At the hybrid DFT (HSE06) level, TlBiBr₄ in C2/c, monoclinic shows a calculated smallest direct band-gap energy E_g,dir of 3.56 eV, a calculated band gap in the presence of spin-orbit coupling of 2.55 eV and a calculated E_g^dir (with SOC) of 2.71 eV. At the hybrid DFT (HSE06) level, RbScHBP₂O₉ in P-1, triclinic shows a calculated smallest direct band-gap energy E_g,dir of 7.08 eV and a calculated band gap in the presence of spin-orbit coupling of 7.06 eV. According to hybrid DFT (HSE06), TlSr2YCu2O7 in Pmm2 has a calculated smallest direct band-gap energy E_g,dir of 2.99 eV and a calculated band gap in the presence of spin-orbit coupling of 2.16 eV. According to hybrid DFT (HSE06), NaLiUBr₆ in P-31c, trigonal has a calculated smallest direct band-gap energy E_g,dir of 3.14 eV. According to hybrid DFT (HSE06), Sr₃W₅N₁₂ in Ia-3d, cubic has a calculated smallest direct band-gap energy E_g,dir of 1.69 eV, a calculated band gap in the presence of spin-orbit coupling of 1.66 eV and a calculated E_g^dir (with SOC) of 1.66 eV. At the hybrid DFT (HSE06) level, PbFeBr₅ in C2/c, monoclinic shows a calculated smallest direct band-gap energy E_g,dir of 1.73 eV and a calculated band gap in the presence of spin-orbit coupling of 1.60 eV. According to hybrid DFT (HSE06), BaTmAuTe3 in Cmcm (remark: 4f levels left out) has a calculated smallest direct band-gap energy E_g,dir of 1.46 eV, a calculated band gap in the presence of spin-orbit coupling of 0.98 eV and a calculated E_g^dir (with SOC) of 1.29 eV. At the r2SCAN+rVV10 level, C₁₂H₁₅Cl₂CoN₄O in P-1, triclinic shows a calculated smallest direct band-gap energy E_g,dir of 2.80 eV. At the hybrid DFT (HSE06) level, C₆H₈CuIN₂ in P2₁/c, monoclinic shows a calculated smallest direct band-gap energy E_g,dir of 2.23 eV, a calculated band gap in the presence of spin-orbit coupling of 1.69 eV and a calculated E_g^dir (with SOC) of 2.15 eV. At the hybrid DFT (HSE06) level, OsBr₄ (osmium tetrabromide) in Pbca, orthorhombic shows a calculated smallest direct band-gap energy E_g,dir of 0.97 eV. At the r2SCAN+rVV10 level, C₁₆H₁₄O₂S in P-1, triclinic shows a calculated smallest direct band-gap energy E_g,dir of 2.96 eV. According to hybrid DFT (HSE06), double perovskite barium nickel tungstate has a calculated smallest direct band-gap energy E_g,dir of 4.64 eV and a calculated band gap in the presence of spin-orbit coupling of 4.46 eV. Measurements on it find a band gap of 3.2 eV (powder, UV-visible diffuse reflectance). At the hybrid DFT (HSE06) level, Bi₄Ti₃O₁₂ (bismuth titanate) in C2/m, monoclinic shows a calculated smallest direct band-gap energy E_g,dir of 4.03 eV, a calculated band gap in the presence of spin-orbit coupling of 2.83 eV and a calculated E_g^dir (with SOC) of 3.58 eV. As measured, Bi4Ti3O12 (orthorhombic layered perovskite (Aurivillius), Aea2) has a band gap of 3.33 eV (powder, UV-vis diffuse reflectance spectroscopy). According to hybrid DFT (HSE06), Ba₂GeS₄ in P2₁/m, monoclinic has a calculated smallest direct band-gap energy E_g,dir of 3.49 eV and a calculated band gap in the presence of spin-orbit coupling of 3.49 eV. According to hybrid DFT (HSE06), SrVTeO₆ in P-31c, trigonal has a calculated smallest direct band-gap energy E_g,dir of 3.06 eV and a calculated band gap in the presence of spin-orbit coupling of 3.05 eV. According to hybrid DFT (HSE06), SrSb2S4 in Cc has a calculated smallest direct band-gap energy E_g,dir of 2.37 eV, a calculated band gap in the presence of spin-orbit coupling of 2.22 eV and a calculated E_g^dir (with SOC) of 2.30 eV. According to DFT (r2SCAN), Na₂IrH₅ in Pnma, orthorhombic has a calculated smallest direct band-gap energy E_g,dir of 3.13 eV and a calculated band gap in the presence of spin-orbit coupling of 2.72 eV. According to hybrid DFT (HSE06), NaMgBO₃ in C2/c, monoclinic has a calculated smallest direct band-gap energy E_g,dir of 5.66 eV and a calculated band gap in the presence of spin-orbit coupling of 5.66 eV. According to hybrid DFT (HSE06), Gd2SiBr2 in P-3m1 has a calculated smallest direct band-gap energy E_g,dir of 0.37 eV. At the hybrid DFT (HSE06) level, Cs₃FeCl₅ in I4/mcm, tetragonal shows a calculated smallest direct band-gap energy E_g,dir of 3.63 eV. At the r2SCAN+rVV10 level, K₂PmInCl₆ in R3, rhombohedral (remark: 4f levels left out) shows a calculated smallest direct band-gap energy E_g,dir of 3.85 eV. According to r2SCAN+rVV10, AuSO₄ (gold(II) sulfate) in Pbca, orthorhombic has a calculated smallest direct band-gap energy E_g,dir of 2.17 eV and a calculated band gap in the presence of spin-orbit coupling of 2.12 eV. At the hybrid DFT (HSE06) level, CaCr2F12 in P-1 shows a calculated smallest direct band-gap energy E_g,dir of 2.86 eV. At the hybrid DFT (HSE06) level, Rb₂Yb₂BiP in P4mm, tetragonal shows a calculated smallest direct band-gap energy E_g,dir of 1.36 eV, a calculated band gap in the presence of spin-orbit coupling of 0.86 eV and a calculated E_g^dir (with SOC) of 0.89 eV. At the hybrid DFT (HSE06) level, LaVS3 in Pnma shows a calculated smallest direct band-gap energy E_g,dir of 1.02 eV. At the hybrid DFT (HSE06) level, BaSiAs₂ in C2/c, monoclinic shows a calculated smallest direct band-gap energy E_g,dir of 1.26 eV and a calculated band gap in the presence of spin-orbit coupling of 1.21 eV. According to hybrid DFT (HSE06), Rb2TlZnCl5 in I4/mcm has a calculated smallest direct band-gap energy E_g,dir of 5.18 eV, a calculated band gap in the presence of spin-orbit coupling of 4.74 eV and a calculated E_g^dir (with SOC) of 4.74 eV. According to DFT (r2SCAN), LiHfCoSn in F-43m has a calculated smallest direct band-gap energy E_g,dir of 1.86 eV and a calculated band gap in the presence of spin-orbit coupling of 1.20 eV. At the hybrid DFT (HSE06) level, CsDyMgCl₆ in P312, trigonal (remark: 4f levels left out) shows a calculated smallest direct band-gap energy E_g,dir of 6.77 eV. According to hybrid DFT (HSE06), C₂₂H₃₀N₁₂O₈Zn in P-1, triclinic has a calculated smallest direct band-gap energy E_g,dir of 4.45 eV and a calculated band gap in the presence of spin-orbit coupling of 4.45 eV. At the r2SCAN+rVV10 level, C₁₄H₁₅BrO₄S in P-1, triclinic shows a calculated smallest direct band-gap energy E_g,dir of 3.69 eV. According to hybrid DFT (HSE06), C₁₃H₁₆N₄O₂ in P2₁2₁2, orthorhombic has a calculated smallest direct band-gap energy E_g,dir of 4.96 eV and a calculated band gap in the presence of spin-orbit coupling of 4.96 eV.